{"compound": "tetragonal strontium hafnium tin oxide (Sr2HfSnO6)", "space_group": "No. 83", "method": "PBE", "heat of formation [eV/atom]": -2.81}
{"compound": "monoclinic titanium vanadium oxide (TiVO4)", "space_group": "No. 7", "method": "PBE", "remark": "doubtful: it includes the strain energy of another functional's geometry", "heat of formation [eV/atom]": -2.72}
{"compound": "tetragonal intermetallic CoPtFe", "space_group": "No. 107", "method": "PBEsol", "remark": "doubtful: it includes the strain energy of another functional's geometry", "heat of formation [eV/atom]": -0.04}
{"compound": "tetragonal manganese platinum arsenide (MnPtAs)", "space_group": "No. 131", "method": "rev-vdW-DF2", "heat of formation [eV/atom]": -0.05}
{"compound": "trigonal gallium indium arsenide (Ga3InAs4)", "space_group": "No. 156", "method": "r2SCAN", "heat of formation [eV/atom]": -0.41}
{"compound": "tetragonal ScB2AlN4", "space_group": "No. 111", "method": "PBEsol", "heat of formation [eV/atom]": -0.93}
{"compound": "M'-gadolinium tantalate", "method": "PBEsol", "heat of formation [eV/atom]": -3.34}
{"compound": "wurtzite silicon carbide", "method": "PBE", "heat of formation [eV/atom]": -0.27, "observed": "SiC (F-43m): formation enthalpy = -73.1 kJ/mol (give or take 0.033, at 298 K)"}
{"compound": "orthorhombic intermetallic RuCo", "space_group": "No. 65", "method": "r2SCAN", "remark": "doubtful: it relaxed to a cell whose proportions differ from the given one's by over 8%", "heat of formation [eV/atom]": 0.26}
{"compound": "Ba2Si3Ge", "space_group": "C222", "method": "r2SCAN", "remark": "doubtful: it includes the strain energy of another functional's geometry", "heat of formation [eV/atom]": -0.41}
{"compound": "stishovite (silica)", "method": "PBEsol", "remark": "doubtful: it includes the strain energy of another functional's geometry", "heat of formation [eV/atom]": -2.72, "observed": "formation enthalpy = -874.4 kJ/mol (stishovite, 298 K)"}
{"compound": "tetragonal yttrium cobalt aluminum arsenide (Y2Co2AlAs)", "space_group": "No. 99", "method": "PET-OMat-S (machine-learned potential)", "heat of formation [eV/atom]": -0.64}
{"compound": "zinc-blende SiGe", "space_group": "No. 216", "method": "r2SCAN", "heat of formation [eV/atom]": 0.02}
{"compound": "monoclinic B3Al5N8", "space_group": "No. 8", "method": "PBEsol", "heat of formation [eV/atom]": -1.19}
{"compound": "monoclinic CoLi3P2O8", "space_group": "No. 11", "method": "PBE+U", "heat of formation [eV/atom]": -2.48}
{"compound": "orthorhombic tantalum molybdenum oxide (Ta2MoO8)", "space_group": "No. 65", "method": "vdW-DF-cx", "heat of formation [eV/atom]": -2.63}
{"compound": "trigonal Ge6O", "space_group": "No. 163", "method": "SevenNet-0 (machine-learned potential)", "heat of formation [eV/atom]": 0.08}
{"compound": "tetragonal potassium lanthanum titanium oxide (KLaTi2O6)", "space_group": "No. 123", "method": "WC", "remark": "doubtful: it includes the strain energy of another functional's geometry", "heat of formation [eV/atom]": -3.13}
{"compound": "monoclinic sodium tungsten sulfide (NaW2S4)", "space_group": "No. 10", "method": "PBE", "heat of formation [eV/atom]": -0.61}
{"compound": "CTiO4", "space_group": "F-43m", "method": "PBEsol", "heat of formation [eV/atom]": -2.06}
{"compound": "triclinic lithium vanadium ruthenium oxide (Li3VRuO5)", "space_group": "No. 2", "method": "PBE+U", "heat of formation [eV/atom]": -2.15}
{"compound": "monoclinic intermetallic Au3Ag2In2Sn3", "space_group": "No. 6", "method": "WC", "remark": "doubtful: it includes the strain energy of another functional's geometry", "heat of formation [eV/atom]": -0.06}
{"compound": "tetragonal tellurium dioxide (TeO2)", "space_group": "No. 136", "method": "PBE+D3(BJ)", "remark": "doubtful: it includes the strain energy of another functional's geometry", "heat of formation [eV/atom]": -0.87, "observed": "TeO2 (P41212): formation enthalpy = -77.58 kcal/mol (291 K)"}
{"compound": "hexagonal intermetallic TiCo", "space_group": "No. 187", "method": "PBE", "heat of formation [eV/atom]": -0.03, "observed": "TiCo (Pm-3m): formation enthalpy = -82.6 kJ/mol (298 K, direct synthesis calorimetry)"}
{"compound": "LaTiNO2", "space_group": "Pmma", "method": "SevenNet-0 (machine-learned potential)", "heat of formation [eV/atom]": -2.72}
{"compound": "orthorhombic AlGa3As2Sb2", "space_group": "No. 25", "method": "AM05", "remark": "doubtful: it includes the strain energy of another functional's geometry", "heat of formation [eV/atom]": -0.20}
{"compound": "monoclinic GeTi5C5Sn", "space_group": "No. 8", "method": "PBEsol", "heat of formation [eV/atom]": -0.22}
{"compound": "Ta2O5", "space_group": "I4/mmm", "method": "MACE-MPA-0 (machine-learned potential)", "heat of formation [eV/atom]": -2.91, "observed": "Ta2O5 (phase not stated): formation enthalpy = -2089.2 kJ/mol"}
{"compound": "YAH (yttrium orthoaluminate)", "method": "MACE-MPA-0 (machine-learned potential)", "heat of formation [eV/atom]": -3.38, "observed": "YAlO3 (perovskite, Pnma): formation enthalpy = -1813.4 kJ/mol (298 K)"}
{"compound": "tetragonal GeSiO4", "space_group": "No. 109", "method": "r2SCAN", "remark": "doubtful: it includes the strain energy of another functional's geometry", "heat of formation [eV/atom]": -2.28}
{"compound": "orthorhombic titanium molybdenum tantalum telluride (TiMo2TaTe8)", "space_group": "No. 25", "method": "LDA", "remark": "doubtful: it includes the strain energy of another functional's geometry", "heat of formation [eV/atom]": -0.30}
{"compound": "tetragonal Ti2Hf4SiGeO16", "space_group": "No. 115", "method": "PBEsol", "heat of formation [eV/atom]": -3.09}